Formula  Space group  System  expt.  Functional  Result
rhombohedral germanium(II) iodide (GeI$_2$)  R$\bar{3}$m  two-dimensional crystal, 2 layers  bulk GeI2 (P-3m1): band gap 2.59 eV (optical measurement)  HSE06 hybrid DFT  computed VBM–CBM gap 2.72 eV
(100) tetragonal Y$_2$VAsO$_8$ surface  I$\bar{4}$m2  7.1 Å film  -  HSE06 hybrid DFT  ionization energy 8.52 eV
tetragonal V$_3$B$_2$  P4/mbm  Ag$_\text{V}$ defect (6-fold site), 1 in 18  -  PET-OMat-S (machine-learned potential)  ΔE$_{sub}$ 4.59 eV
monoclinic LiTlZnSe$_2$  C2/m  -  -  HSE06 hybrid DFT  computed largest spacing between adjacent energy levels near the Fermi level 2.127 eV; computed HOMO-LUMO gap 2.127 eV